Calculated properties

NaIrTe2 in P63/mmc, no. 194, under biaxial strain of +1.5% in the (0001) plane; DFT-r2SCAN; computed minimum direct energy gap 0.818 eV
Cu2ZnSnSe4 in I-42m, no. 121; DFT-HSE06; computed minimum direct energy gap 0.631 eV [experimental value: Cu2ZnSnSe4 (tetragonal (kesterite or stannite), I-4): band gap = 0.93 eV (300 K, spectroscopic ellipsometry)]
MgSe2 in R-3m, no. 166, +3.6% biaxial (0001) strain at constant perpendicular cell length; DFT-r2SCAN; computed minimum direct energy gap 0.545 eV
Cu2SnCl6 in R3, no. 146, under biaxial strain of -3% in the (0001) plane; HSE06+D3(BJ); computed minimum direct energy gap 2.395 eV; energy relative to the unstrained structure 9.670 meV/atom; average in-plane normal stress (+ tensile, − compressive) -2.483 GPa
chalcopyrite CuBS2, under biaxial strain of +1.5% in the (100) plane; HISS; computed minimum direct energy gap 3.350 eV [experimental value: unstrained CuBS2 (I-42d): band gap = 3.61 eV (powder, UV-Vis diffuse reflectance)]
HfZr2C3 in P3m1, +1.6% biaxial strain in the (0001) plane, other dimensions held; RS-DDH; computed minimum direct energy gap 0.756 eV
Ba2NF in R-3m, no. 166, +2.4% biaxial (0001) strain at constant perpendicular cell length; HSEsol+SOC; computed minimum direct energy gap 1.867 eV
KCl2 in I4/mmm, on the lattice of RbCl2; DFT-HSE06; computed minimum direct energy gap 4.471 eV
In4AlAs4Sb in R3m, no. 160, strained +2.25% in shear between [1-100] and [11-20]; GW (G₀W₀@r2SCAN) (remark: doubtful: the result may have an error that comes from the set-up or the analysis); computed minimum direct energy gap 0.545 eV
Zn2GeO4 in I-42m, no. 121; DFT-HSE06; computed minimum direct energy gap 4.020 eV [experimental value: Zn2GeO4 (R-3): band gap = 4.68 eV]
Rb2PtF4Cl2 in I4/mmm, no. 139, in the Cs2PtF4Cl2 lattice; DD-RSH-CAM; computed minimum direct energy gap 6.411 eV
Mg2STe in P3m1, -3% uniaxial strain along [0001]; DFT-r2SCAN; computed minimum direct energy gap 2.294 eV